{"formula": "bismuth monotelluride", "sg": "Fm-3m", "experimental value": "volume = 33.85 Å³/atom (diffraction)", "xc": "N12-SX", "volume [Å³ per atom]": 33.1}
{"formula": "Ag2Sn2SiGeSe8", "sg": "C2", "xc": "PBEsol", "volume [Å³ per atom]": 28.1}
{"formula": "ZrIr3B", "sg": "Pm-3m", "xc": "PBEsol", "volume [Å³ per atom]": 14.2}
{"formula": "NpIr2Si2", "sg": "P4/nmm", "case": "ε_[001] = +0.75%, uniaxial", "xc": "PBEsol", "remark": "not the ground state", "volume [Å³ per atom]": 16.4}
{"formula": "Zr5AlC2", "sg": "P-6m2", "xc": "r2SCAN", "volume [Å³ per atom]": 18.1}
{"formula": "C16H8N2", "sg": "P-1", "case": "at 3 GPa", "experimental value": "C16H8N2 (P-1) at ambient pressure: volume = 10.40 Å³/atom (293 K, diffraction)", "xc": "PET-OMat-S+D3(BJ) (machine-learned potential)", "volume [Å³ per atom]": 8.8}
{"formula": "BI3", "sg": "P63/m", "case": "at 8 GPa", "xc": "PET-OMat-S+D3(BJ) (machine-learned potential)", "volume [Å³ per atom]": 26.5}
{"formula": "Nb2SbO7F", "sg": "Cmmm", "case": "(001) plane strained biaxially by +1.5%", "xc": "r2SCAN", "volume [Å³ per atom]": 12.3}
{"formula": "Zn2AuAl", "sg": "P4/mmm", "xc": "LDA", "volume [Å³ per atom]": 14.8}
{"formula": "C6H22Br4N2Sn", "sg": "P-1", "xc": "rVV10", "volume [Å³ per atom]": 11.4}
{"formula": "VRhCoIr", "sg": "Pmmm", "case": "(001) plane strained biaxially by -1.6%", "xc": "PBEsol", "volume [Å³ per atom]": 12.3}
{"formula": "MgCdSe2", "sg": "Amm2", "xc": "PBEsol", "volume [Å³ per atom]": 28.1}